Calculated properties

At the LDA level, Li4AgCl5 (space group R-3m) (-1% uniaxial strain along [11-20]) (remark: doubtful) shows a hole mass (harmonic mean over directions) of 2.250 m_e.

At the WC level, VWN$_2$ (space group Pmm2) shows a density of states within about 0.2 eV of the Fermi level of 0.471 states/eV per atom and a mean Fermi velocity of 3.895 10⁵ m/s.

According to r2SCAN, Ni$_9$Fe$_2$Mn (space group P$\bar{3}$m1) (-0.75% biaxial strain in the (0001) plane) has a net magnetic moment of 1.33 μB per atom.

At the rev-vdW-DF2 level, CsRbPdBr5Cl (space group Imm2) (remark: doubtful) shows a hole mass (harmonic mean over directions) of 1.067 m_e.

According to PET-OMat-S (machine-learned potential), Ti2GaAl (space group Cmmm) (-0.75% uniaxial strain along [010]) has a lowest optical phonon at the zone centre (negative if imaginary) of 121.7 cm⁻¹.

According to PBEsol, ordered Sn$_{1.5}$Ge$_{0.5}$C (space group P6$_3$mc) (-0.75% biaxial strain in the (0001) plane) has a volume of 19.3 Å³ per atom.

According to PBE+D3(BJ), NbW$_3$S$_7$Se (space group P3m1) (+1% biaxial strain in the (0001) plane) has a volume of 18.3 Å³ per atom.

At the PET-OMat-S (machine-learned potential) level, ordered InP$_{0.25}$Sb$_{0.75}$ (space group P3m1) (remark: without LO-TO splitting) shows a highest zone-center phonon frequency of 275 cm⁻¹.

At the PBE level, HfZr$_5$N$_6$ (space group Pmmm) shows a density of states within about 0.4 eV of the Fermi level of 0.311 states/eV per atom.

According to PBEsol, ordered PbZr$_{0.5}$Ti$_{0.5}$O$_3$ (space group R3m) has a static dielectric constant of 140.0. In experiments on PbZr0.5Ti0.5O3 (alloy, P4mm), the static permittivity is 641 (298 K, capacitance bridge).

At the PBEsol level, HfZr2Ti3N6 (space group Cm) (-1.5% biaxial strain in the (001) plane) shows a volume of 10.3 Å³ per atom.

According to PBEsol, rhombohedral cadmium metastannate (+1.6% uniaxial strain along [0001]) has a mean electron effective mass of 0.16 electron masses.

At the PBE level, IrNi$_3$Ge$_2$Si$_2$ (space group I4mm) (-2% uniaxial strain along [110]) shows a lattice constant a of 4.626 Å, a lattice constant c of 9.821 Å, a density of 9.009 g/cm³, a mean distance to the nearest neighbour of 2.431 Å, a shortest distance from Si to its first shell of neighbours of 2.446 Å and a longest distance from Si to its first shell of neighbours of 2.465 Å.

According to SevenNet-0 (machine-learned potential), NiCoSi$_4$ (space group Imma) has an energy relative to the R-3m order of 0.051 meV/atom.

At the vdW-DF-cx level, Ni2P2SrTi (space group R3m, #160) shows a volume of 17.0 Å³ per atom.

According to PBE, InGa3O6 (space group Cm) (+0.5% biaxial strain in the (001) plane) has a calculated smallest direct gap of 1.598 eV. Experimentally, In0.5Ga1.5O3 (alloy, monoclinic beta-Ga2O3 type (dominant), C2/m) has a band gap of 4.55 eV (film).

According to rVV10, ReSnS$_3$Se (space group P3m1) (at 1.5 GPa) has a lattice constant a of 3.608 Å, a lattice constant c of 11.35 Å, a density of 6.229 g/cm³, a mean distance to the nearest neighbour of 2.541 Å, a shortest distance from Sn to its first shell of neighbours of 2.585 Å and a longest distance from Sn to its first shell of neighbours of 2.691 Å.

According to PW91, Ta6AlSiC4 (space group P-6m2) has a density of states within about 0.4 eV of the Fermi level of 0.337 states/eV per atom.

At the optB88-vdW level, ReMo$_3$S$_8$ (space group Pmm2) (+2% biaxial strain in the (010) plane) (remark: doubtful) shows a density of states within about 0.4 eV of the Fermi level of 0.267 states/eV per atom.

At the PBE level, MnTaZr (space group Imma) (-3% biaxial strain in the (010) plane) shows a lattice constant a of 5.083 Å, a lattice constant b of 5.726 Å, a lattice constant c of 6.934 Å, a density of 10.77 g/cm³, a mean distance to the nearest neighbour of 2.651 Å and a shortest distance from Mn to its first shell of neighbours of 2.541 Å.

At the PET-MAD-S 1.6 (machine-learned potential) level, ordered Ge$_{0.875}$Si$_{0.125}$ (space group P3m1) (+2% biaxial strain in the (0001) plane) (remark: without LO-TO splitting) shows a highest zone-center phonon frequency of 383 cm⁻¹.

According to r2SCAN, HfZrN2 (space group P-3m1) (+1.5% uniaxial strain along [11-20]) has a density of states within about 0.2 eV of the Fermi level of 0.255 states/eV per atom, an energy relative to the unstrained cell of 3.723 meV/atom and a uniaxial stress, positive in tension of 6.909 GPa.

At the MACE-MPA-0 (machine-learned potential) level, TiCoNi2Al2 (space group Amm2) (+1.6% uniaxial strain along [010]) shows a volume of 12.6 Å³ per atom.

According to GW (G0W0@PBE), tetragonal SiS2 (space group I-42d) (-1.5% biaxial strain in the (001) plane) has a calculated band gap of 3.97 eV.

According to vdW-DF-C09, CsO (space group Immm) (+1% biaxial strain in the (100) plane) has an energy relative to the unstrained cell of 0.917 meV/atom and a mean in-plane stress, positive in tension of 0.617 GPa.

According to PBEsol, Al$_3$CuPtIr (space group P4mm) has a density of 10.83 g/cm³, a mean distance to the nearest neighbour of 2.594 Å, a lattice constant a of 3.022 Å, a lattice constant c of 8.929 Å and a mean distance from the Cu site to its 8 nearest neighbours of 2.577 Å.

At the PBE level, HfV2O6 (space group C222) (spins ferromagnetic) shows a density of states within about 0.2 eV of the Fermi level of 0.238 states/eV per atom, a spin polarisation near the Fermi level of 96.94 % and a largest spin moment on one atom of 0.941 μB.

According to PBE+D3, ordered Mg$_{0.5}$Zn$_{0.5}$SnO$_3$ (space group R3) (+2% biaxial strain in the (0001) plane, other dimensions held) has an energy relative to the unstrained cell of 10.85 meV/atom and a mean in-plane stress, positive in tension of 7.023 GPa.

According to PET-OMat-S (machine-learned potential), In$_4$Ag$_3$ (space group I4/mmm) (remark: without LO-TO splitting) has a highest zone-center phonon frequency of 114 cm⁻¹.

According to PBEsol, Cd5ZnP2BiAs (space group Amm2) (+1.5% biaxial strain in the (001) plane) has a volume of 25.0 Å³ per atom.

At the PBE level, GaAlNP (space group P3m1) (+2.4% uniaxial strain along [11-20]) shows an energy relative to the unstrained cell of 3.423 meV/atom and a uniaxial stress, positive in tension of 2.858 GPa.

At the GW (G0W0@PBE) level, tantalum pentoxide (Ta$_2$O$_5$) (space group Cmmm) (+2.25% biaxial strain in the (001) plane) shows a calculated smallest direct gap of 3.976 eV. When unstrained Ta2O5 (Amm2) is measured, the band gap is 4.0 eV (powder, diffuse reflectance).